Compound, Space group, Case, Functional, Remark, Result, observed
CsLiFeS₂, "Cmme, no. 67", -, WC, -, computed widest gap near the Fermi level 0.359 eV; computed gap between filled and empty levels 0.359 eV, -
K₂CuO₂, -, "thin (110)-oriented layer, thickness: approx. 11 Å, indexing: ordered cell, substitution: Co for outermost Cu", PBEsol, doubtful, density of states within about 0.2 eV of the Fermi level 0.805 states/eV per atom, -
Pd7Cu2, P-31m, -, PBEsol, -, density of states within about 0.4 eV of the Fermi level 1.276 states/eV per atom, -
TaNb₅V₂C₄, "Pm, no. 6", -, r²SCAN+D3(BJ), -, density of states within about 0.4 eV of the Fermi level 0.421 states/eV per atom, -
MgPt7, Fm-3m, -, r2SCAN, -, density of states within about 0.4 eV of the Fermi level 0.982 states/eV per atom, -
Li₃TaO₄, "C2/m, no. 12", -, HSE06, -, computed band gap 4.34 eV, "Li3TaO4 (alloy, Fm-3m): band gap 4.65 eV"
RuSbS, "P2₁, no. 4", -, PBEsol, -, energy of formation -0.48 eV per atom, -
ilmenite CdSnO3, R-3, "Lu substituting for Sn, 1 in 8", MS-PBEl, -, net spin moment of the cell 1 μB; largest spin moment on one atom 0.085 μB, -
KCuSi2, P4/mmm, -, HSE06, -, mean electron mass 0.49 electron masses, -
Mg2VO4, Fd-3m, -, OFR2, -, density of states within about 0.4 eV of the Fermi level 0.366 states/eV per atom; spin polarisation near the Fermi level 100 %; largest spin moment on one atom 0.979 μB, -
Ba₂ZrFeO₆, "Fm3̄m, no. 225", "La on the Ba site, sublattice concentration 1/6", r2SCAN, doubtful: it includes the strain energy of another functional's geometry, substitution energy -2.23 eV, -
W₃RuIr₂, "P4/mmm, no. 123", "(101) facet, 5.4 Å slab", PBEsol, -, density of states within about 0.2 eV of the Fermi level 0.836 states/eV per atom, -
beta-MoGe₂, -, "Fe on the Ge site, sublattice concentration 1/18", PET-OMat-S (machine-learned potential), -, substitution energy 1.37 eV, -
MgTiIrPt, "I4̄m2, no. 119", "(100) facet, 10.3 Å slab", rMS-RPBEl, doubtful: it includes the strain energy of another functional's geometry, surface energy 2.07 J/m², -
Er, P63/mmc, -, HSE06, -, net moment 3.76 μB per atom, saturation moment per atom 9.1 μB (low-temperature saturation magnetization)
ordered In₀.₅Al₀.₅S, "Ima2, no. 46", "Zn on the Al site, sublattice concentration 1/8", PBEsol, -, substitution energy 1.46 eV, -
Ti₂IrCo₂NiAl₂, "P4̄m2, no. 115", -, r2SCAN, -, net moment 0.37 μB per atom, -
Sr3V2O8, C2, "(100) surface, 4.4 Å film", PBEsol, -, surface energy 0.81 J/m², -
YAg₅, "F4̄3m, no. 216", "neutral Y vacancy, supercell size: 24 atoms, chemical potential limit: Ag-rich", MS1, doubtful: it includes the strain energy of another functional's geometry, defect formation energy 1.80 eV, -
RaPdO₂, "Cmcm, no. 63", -, LDA, doubtful: it includes the strain energy of another functional's geometry, energy of formation -1.83 eV per atom, -
In3Cu2Co2Sb3, P3m1, -, MACE-MPA-0 (machine-learned potential), -, bulk modulus 71 GPa, -
BaCuP₂O₇, "P1̄, no. 2", "Sr on the Ba site, sublattice concentration 1/4", PBEsol, -, net spin moment of the cell 4 μB; largest spin moment on one atom 0.656 μB, -
Mn₂Pd₄SnSb, "R3̄m, no. 166", "Bi on the Sb site, sublattice concentration 1/4", LDA, doubtful: it includes the strain energy of another functional's geometry, substitution energy 0.71 eV, -
VMo₃, "Immm, no. 71", "(010) facet, 8.7 Å slab", PBEsol, -, work function 4.68 eV, -
LiTiCo₄Si₂, "P4/mmm, no. 123", -, RPA@PBEsol, doubtful: it includes the strain energy of another functional's geometry, energy of mixing from TiCo2Si and LiCo2Si in the Fm-3m structure -7.173 meV/atom, -
YbCuSb, "P6₃/mmc, no. 194", "neutral Cu vacancy, 24 atoms per supercell", PBEsol, doubtful, density of states within about 0.4 eV of the Fermi level 5.094 states/eV per atom, -
YHfGe, "P4/nmm, no. 129", "neutral Y vacancy, 24 atoms per supercell", r²SCAN+SOC, -, density of states within about 0.4 eV of the Fermi level 0.752 states/eV per atom, -
BaAgSi, P63/mmc, "(11-20) surface, 8.7 Å film", r²SCAN+SOC, -, density of states within about 0.2 eV of the Fermi level 0.904 states/eV per atom, -
SrGeF6, R-3m, "(11-20) surface, 7.1 Å film", HSEsol, -, ionization potential 11.19 eV, -
SiS₂, -, "thin (010)-oriented layer, about 12 Å thick, with selenium in place of the outermost sulfur", HISS, -, electron affinity 3.69 eV, -
2H-NbS₂, "P6₃/mmc, no. 194", "Zn on the Nb site, sublattice concentration 1/8", optPBE-vdW, "doubtful: the cells may differ in a second way, such as a distortion that only some of them made, so their differences needn't come from the stated change", density of states within about 0.4 eV of the Fermi level 0.631 states/eV per atom, -
Nb6Cu7, R-3m, "(10-11) surface, 12.6 Å film", HISS, -, density of states within about 0.2 eV of the Fermi level 0.660 states/eV per atom, -